- Ga1 La1 Si1 Y1 (F4̄3m): PBEsol volume 23.2 Å³ per atom
- W (Pm-3n), +0.75% biaxial strain in the (001) plane: PBEsol volume 16.1 Å³ per atom; vs experimental value: unstrained W (Pm-3n): volume 16.42 Å³/atom (diffraction)